{"compound": "dwornikite (NiSO4·H2O)", "method": "PBE0", "volume [Å³/atom]": 9.7, "lab value": "volume = 9.49 Å³/atom (113 K, diffraction)"}
{"compound": "OsCa3LiO6", "space_group": "R-3c, rhombohedral", "method": "AM05", "compressional wave velocity vp [km s⁻¹]": 5.95, "transverse sound velocity [km s⁻¹]": 3.36, "Debye temp. [K]": 486}
{"compound": "magnesiochromite (Cr2MgO4)", "method": "BEEF-vdW", "volume [Å³/atom]": 10.7, "lab value": "volume = 10.33 Å³/atom (diffraction)"}
{"compound": "AlTaNi2", "space_group": "Fm-3m, cubic", "method": "OFR2", "cell parameter a [Å]": 5.920, "lab value": "a = 5.96 Å"}
{"compound": "Y-123 (Cu3YBa2O7)", "method": "DFT-r2SCAN", "spin moment of copper [μB]": 0.41}
{"compound": "Cs3Sb2I9", "space_group": "P-3m1", "method": "vdW-DF3-opt2", "E_form [eV atom⁻¹]": -0.91}
{"compound": "CdBiO2Cl", "space_group": "P2_1/m, monoclinic", "system": "geometry: r2SCAN-rVV10", "method": "mTASK", "calculated Eg [eV]": 4.65}
{"compound": "goslarite (ZnSO4·7H2O)", "method": "r2SCAN+D3", "compression modulus [GPa]": 29}